Calculations on BrF2Rb (P63/mmc) with DFT-PBEsol yield a calculated smallest valence-to-conduction band gap at the same k-point of 2.849 eV.
Calculations on ordered PtGe0.5Si0.5 (Cm) with mBEEF yield a heat of formation of -0.53 eV per atom.
Calculations on stannite Cu2HgSiTe4 (I-42m) (+2% equibiaxial strain in (110)) with DFT-HSE06 yield a calculated smallest valence-to-conduction band gap at the same k-point of 0.708 eV, an energy relative to the unstrained structure of 6.617 meV/atom and an average in-plane stress (tensile positive) of 1.849 GPa.
With PET-OMat-S (machine-learned potential), we obtain for NbPt2 (Immm) a lowest optical-branch frequency at the BZ center (negative for an imaginary mode) of 97.18 1/cm.
With Stillinger-Weber (force field), we obtain for ordered Hg0.6Zn0.4Se0.4Te0.6 (Imm2) a lowest optical-branch frequency at the BZ center (negative for an imaginary mode) of 32.56 1/cm.
Calculations on Li2O (Fm-3m) (+1.6% uniaxial strain along [110]) with rigid-ion Morse (force field) yield a V/N of 8.3 Å³/atom. In experiments on unstrained Li2O (Fm-3m), the volume is 8.26 Å³/atom (diffraction).
Calculations on Ba2Zn3 (R-3m) with r2SCAN+SOC yield a heat of formation of -0.11 eV per atom.
Calculations on InY3 (P4/mmm) with DFT-PBEsol yield a heat of formation of -0.27 eV per atom.
Calculations on NbPdAl (P63/mmc) (on the lattice of NbPdGa) with DFT-r2SCAN yield an out-of-plane (c-axis) ρλ product of 5.397 10⁻¹⁶ Ω m².
Calculations on ordered Sc0.6In0.2Ga0.2N (Imm2) with DFT-PBEsol (remark: doubtful) yield a m_h* (harmonic average over directions) of 0.453 m0.
With r2SCAN+D3(BJ), we obtain for ordered In0.5Ga0.5S0.5Se0.5 (Cm) (-2.25% equibiaxial strain in (001)) an energy relative to the unstrained structure of 5.806 meV/atom and an average in-plane stress (tensile positive) of -1.753 GPa.
With SCAN, we obtain for TaRuAs (F-43m) (+1.5% biaxial strain in the (111) plane) an energy relative to the unstrained structure of 8.826 meV/atom and an average in-plane stress (tensile positive) of 5.507 GPa.